Task: estimate the hybrid DFT (HSE06) result for a substitutional In impurity at the Hg site (In_Hg) (site 1 of 3) in Cd3Hg3S5Se (space group #1) (1 out of 9).
Answer: calculated largest energy gap near the Fermi level 0.963 eV and calculated energy gap between occupied and unoccupied states 0.000 eV

Q: What does GW (G₀W₀@r2SCAN) give for a neutral N vacancy (next to 3 Si) in GeSi5N8 (space group I-4) (28-atom cell) (remark: doubtful)?
A: The calculated largest energy gap near the Fermi level is 1.342 eV.

Q: What does TASK give for a substitutional Lu impurity at the Mg site (Lu_Mg) in magnesium silicide (space group #225) (1 out of 32)?
A: The calculated largest energy gap near the Fermi level is 0.821 eV and the calculated energy gap between occupied and unoccupied states is 0.000 eV.
As measured, undoped Mg2Si (Fm-3m) has a band gap of 0.77 eV (extrapolated to 0 K).

Q: What does r2SCAN+D3(BJ) give for a substitutional N impurity at the O site (N_O) (site 2 of 3) in BaO6Cl2 (space group #43) (1 out of 24)?
A: The calculated largest energy gap near the Fermi level is 3.784 eV and the calculated energy gap between occupied and unoccupied states is 1.702 eV.

Task: estimate the LC-ωPBE result for a neutral K-site vacancy (V_K) in K2RuBr6 (space group #12) (cell size N_atoms = 36) (remark: doubtful).
Answer: calculated largest energy gap near the Fermi level 5.389 eV and calculated energy gap between occupied and unoccupied states 5.389 eV

Task: estimate the hybrid DFT (HSE06) result for a substitutional Fe impurity at the Zn site (Fe_Zn) (site 1 of 3) in ordered Hg0.4Zn0.6Se (space group #8) (1 out of 9).
Answer: calculated largest energy gap near the Fermi level 0.747 eV, calculated energy gap between occupied and unoccupied states 0.747 eV, total magnetic moment per cell 4 μB and maximum site-projected spin moment 3.550 μB

Task: estimate the hybrid DFT (HSE06) result for a substitutional Sb impurity at the Te site (Sb_Te) in BeCu2SiTe4 (space group #121) (1 out of 16).
Answer: calculated largest energy gap near the Fermi level 0.368 eV and calculated energy gap between occupied and unoccupied states 0.000 eV

Task: estimate the hybrid DFT (HSE06) result for a substitutional Ni impurity at the vanadium site (Ni_V) in MgVO3 (space group #63) (25% Ni doping) (remark: doubtful: the cells may be in different spin or electronic states, so their differences needn't come from the stated change).
Answer: calculated largest energy gap near the Fermi level 1.150 eV, calculated energy gap between occupied and unoccupied states 0.203 eV and total magnetic moment per cell 3 μB

Q: What does r2SCAN+rVV10 give for a neutral O vacancy in CdCoC2O6 (space group R-3) (40-atom cell)?
A: The calculated largest energy gap near the Fermi level is 1.395 eV and the calculated energy gap between occupied and unoccupied states is 1.395 eV.

Task: estimate the DFT (r2SCAN) result for Cd4Zn2S5Te (space group #1).
Answer: calculated largest energy gap near the Fermi level 0.766 eV and calculated energy gap between occupied and unoccupied states 0.766 eV

Task: estimate the r2SCAN+rVV10 result for S substituting for O (next to 2 Cd and 2 Sn) in MgCd2Sn3O6 (space group P1) (1 in 12).
Answer: calculated largest energy gap near the Fermi level 1.944 eV and calculated energy gap between occupied and unoccupied states 1.944 eV

Task: estimate the r2SCAN0 result for a neutral interstitial Cu atom (Cu_i) in calcium diselenite (space group #15) (cell size N_atoms = 32).
Answer: calculated largest energy gap near the Fermi level 3.443 eV, calculated energy gap between occupied and unoccupied states 3.443 eV and total magnetic moment per cell 1 μB

Task: estimate the HISS result for Al3NP2 (space group P-4m2).
Answer: calculated largest energy gap near the Fermi level 1.511 eV and calculated energy gap between occupied and unoccupied states 1.511 eV

Task: estimate the evGW@r2SCAN result for As substituting for O in cubic Y2O3 (space group Ia-3) (1 in 24).
Answer: calculated largest energy gap near the Fermi level 2.631 eV and calculated energy gap between occupied and unoccupied states 2.631 eV
Experiment gives undoped Y2O3 (cubic, Ia-3) a band gap of 5.6 eV.

Q: What does HSEsol give for Tl2ZrS3 (space group #11)?
A: The calculated largest energy gap near the Fermi level is 1.363 eV and the calculated energy gap between occupied and unoccupied states is 1.363 eV.

Q: What does hybrid DFT (HSE06) give for Rb substituting for K in KIO3 (space group R3c) (1 in 6)?
A: The calculated largest energy gap near the Fermi level is 4.295 eV and the calculated energy gap between occupied and unoccupied states is 4.295 eV.
In experiments on undoped KIO3 (P1), the optical gap is 4.02 eV (single crystal, 298 K, optical absorption edge).

Q: What does hybrid DFT (HSE06) give for a substitutional Y impurity at the Ba site (Y_Ba) (7-fold site) in beta-K2SO4-type barium orthosilicate (1 out of 8)?
A: The calculated largest energy gap near the Fermi level is 6.017 eV and the calculated energy gap between occupied and unoccupied states is 0.000 eV.

Task: estimate the hybrid DFT (HSE06) result for a neutral K-site vacancy (V_K) (site 1 of 2) in K3In2Br5 (space group #139) (cell size N_atoms = 30).
Answer: calculated largest energy gap near the Fermi level 2.199 eV and calculated energy gap between occupied and unoccupied states 0.000 eV

Task: estimate the TASK result for potassium tantalum oxide (space group #221).
Answer: calculated largest energy gap near the Fermi level 3.160 eV and calculated energy gap between occupied and unoccupied states 3.160 eV
Experimentally, it has a band gap of 3.62 eV (cubic perovskite, 286 K, second of two analyses of same data, Faraday effect).

Q: What does hybrid DFT (HSE06) give for monoclinic Ba2CuSi2O7 (remark: doubtful)?
A: The calculated largest energy gap near the Fermi level is 3.657 eV.

Q: What does hybrid DFT (HSE06) give for a substitutional Gd impurity at the La site (Gd_La) in fergusonite lanthanum niobate (space group #15) (1 out of 4)?
A: The calculated largest energy gap near the Fermi level is 5.127 eV, the calculated energy gap between occupied and unoccupied states is 5.127 eV, the total magnetic moment per cell is 7 μB and the maximum site-projected spin moment is 6.948 μB.
Experimentally, undoped LaNbO4 (monoclinic fergusonite, C2/c) has a band gap of 4.35 eV (powder, UV-vis diffuse reflectance).

Task: estimate the SCAN+rVV10 result for ordered Hf0.5Zr0.25Ti0.25O2 (space group #111).
Answer: calculated largest energy gap near the Fermi level 3.980 eV and calculated energy gap between occupied and unoccupied states 3.980 eV

Task: estimate the rev-vdW-DF2 result for In substituting for Cd (site 2 of 5) in Cd5ZnS3Te3 (space group Cm) (1 in 15).
Answer: calculated largest energy gap near the Fermi level 0.272 eV and calculated energy gap between occupied and unoccupied states 0.000 eV

Task: estimate the hybrid DFT (HSE06) result for a neutral Zn interstitial (Zn_i) in ZnSi3O7 (space group #9) (cell size N_atoms = 44).
Answer: calculated largest energy gap near the Fermi level 4.112 eV and calculated energy gap between occupied and unoccupied states 4.112 eV

Q: What does DD-r2SCANH give for a neutral Se interstitial (Se_i) in K2SnSe3 (space group #2) (cell size N_atoms = 36)?
A: The calculated largest energy gap near the Fermi level is 3.262 eV and the calculated energy gap between occupied and unoccupied states is 3.262 eV.

Task: estimate the DFT (PBEsol) result for a neutral interstitial He atom (He_i) in Y2SSe2 (space group #63) (cell size N_atoms = 30).
Answer: calculated largest energy gap near the Fermi level 0.500 eV and calculated energy gap between occupied and unoccupied states 0.500 eV

Q: What does hybrid DFT (HSE06) give for a neutral O vacancy (site 2 of 5) in H4MnPO5F (space group P-1) (24-atom cell)?
A: The calculated largest energy gap near the Fermi level is 4.712 eV, the calculated energy gap between occupied and unoccupied states is 4.712 eV, the total magnetic moment per cell is 10 μB and the maximum site-projected spin moment is 4.409 μB.

Q: What does hybrid DFT (HSE06) give for Sb substituting for Te (site 2 of 4) in Pb5SnTe6 (space group P2/m) (1 in 12)?
A: The calculated largest energy gap near the Fermi level is 0.597 eV and the calculated energy gap between occupied and unoccupied states is 0.000 eV.

Task: estimate the hybrid DFT (HSE06) result for a neutral S-site vacancy (V_S) (site 4 of 4) in ordered Cd0.5Zn0.5S0.5Se0.5 (space group #6) (cell size N_atoms = 32).
Answer: calculated largest energy gap near the Fermi level 1.789 eV and calculated energy gap between occupied and unoccupied states 1.789 eV
In the lab, Cd0.5Zn0.5S0.5Se0.5 (wurtzite, P63mc) shows a band gap of 2.45 eV (film, 300 K, optical transmission).

Q: What does DFT (r2SCAN) give for a substitutional S impurity at the Te site (S_Te) in BeCu2SnTe4 (space group #82) (1 out of 16)?
A: The calculated largest energy gap near the Fermi level is 0.220 eV and the calculated energy gap between occupied and unoccupied states is 0.220 eV.

Task: estimate the hybrid DFT (HSE06) result for a neutral interstitial Li atom (Li_i) in ordered Ga0.875Al0.125P (space group #8) (cell size N_atoms = 32).
Answer: calculated largest energy gap near the Fermi level 1.149 eV and calculated energy gap between occupied and unoccupied states 0.000 eV

Q: What does DFT-LDA give for Sc3GaO6 (space group R-3)?
A: The calculated largest energy gap near the Fermi level is 4.254 eV and the calculated energy gap between occupied and unoccupied states is 4.254 eV.